Computed values

Compound & Symmetry & System & Functional & Result & measured \\
\hline
magnesium protactinium oxide (MgPa2O6) & Immm & - & r2SCAN+U & volumetric mass density 8.72 g/cc & - \\
neptunium palladium telluride (NpPd2Te) & Fm-3m & - & r2SCAN+rVV10 & volumetric mass density 11.73 g/cc; energy relative to competing phases 220 meV atom⁻¹; atomisation energy per atom 4.69 eV per atom; electronic DOS g(E_F) 0.44 per eV per atom & - \\
NNbSe & Pmmn & - & DFT-r2SCAN & V/N 19.4 Å^3/atom & - \\
titanium nickel phosphide (TiNiP) & P63/mmc & NSP calculation & DFT-r2SCAN & heat of formation -0.99 eV per atom & - \\
lithium neodymium antimonide (Li3NdSb2) & P-3m1 & - & DFT-PBE & volumetric mass density 5.06 g/cc; energy relative to competing phases -27 meV atom⁻¹; electronic DOS g(E_F) 0.06 per eV per atom & - \\
BrInSb2Se4 & C2/m & - & r2SCAN+rVV10 & magnetization M 0.00 μ_B/atom & - \\
Li5HS2 & P63/mmc & - & DFT-PBE & magnetization M 0.00 μ_B/atom & - \\
praseodymium platinum boride (PrPt3B) & P4mm & - & DFT-r2SCAN & volumetric mass density 14.78 g/cc; energy relative to competing phases -35 meV atom⁻¹; electronic DOS g(E_F) 0.12 per eV per atom & - \\
manganese telluride (MnTe2) & Fd-3m & - & DFT-r2SCAN & volumetric mass density 6.13 g/cc; energy relative to competing phases 7 meV atom⁻¹; atomisation energy per atom 2.99 eV per atom; electronic DOS g(E_F) 0.37 per eV per atom & MnTe2 (Pa-3): density = 6.15 g/cm³ (from lattice constant) \\
rubidium rhenium oxide (RbReO4) & I41/a & - & optB86b-vdW & V/N 18.7 Å^3/atom & - \\
titanium cobalt hydride (TiCoH5) & Imm2 & - & DFT-r2SCAN & magnetization M 0.00 μ_B/atom & - \\
AgPdF3 & Pm-3m & - & DFT-r2SCAN & V/N 14.9 Å^3/atom & - \\
Cu3MnO4 & C2/m & - & r2SCAN+U & volumetric mass density 5.75 g/cc; energy relative to competing phases 24 meV atom⁻¹ & - \\
yttrium fluoride (YF3) & P63cm & - & r2SCAN0 & calculated smallest direct band-gap energy E_g,dir 11.53 eV; volumetric mass density 5.36 g/cc; energy relative to competing phases 28 meV atom⁻¹ & YF3 (Pnma): density = 5.07 g/cm³ \\
cobalt iron sulfide (CoFe2S6) & P-1 & - & r2SCAN+rVV10 & heat of formation -0.53 eV per atom & - \\
CdZnNI & Pnma & - & DFT-HSE06 & calculated bandgap energy 2.44 eV & - \\
titanium chromium beryllium boride (TiCrBeB) & Pmmn & - & DFT-r2SCAN & elastic shear modulus 139 GPa; Young's modulus of elasticity 321 GPa & - \\
CsCdBr3 & P63/mmc & - & DFT-HSE06 & calculated smallest direct band-gap energy E_g,dir 4.13 eV & optical gap = 4.1 eV (experimental value quoted from earlier work) \\
rubidium lutetium oxide (RbLuO2) & R-3m & - & r2SCANh & magnetization M 0.00 μ_B/atom & - \\
potassium europium indium sulfide (KEu2InS4) & I-42m & - & DFT-PBEsol & Hubbard-I f-to-conduction-band excitation energy 2.0 eV & - \\
B3O6Si & C2 & - & DFT-PBE & heat of formation -2.35 eV per atom & - \\
Sc3BTe & Pm-3m & - & DFT-PBE & V/N 20.1 Å^3/atom & - \\
Tm2SeS2 & P1 & - & DFT-r2SCAN & heat of formation -2.30 eV per atom & - \\
hafnium platinum arsenide (HfPt5As) & P4/mmm & - & DFT-r2SCAN & V/N 16.5 Å^3/atom & - \\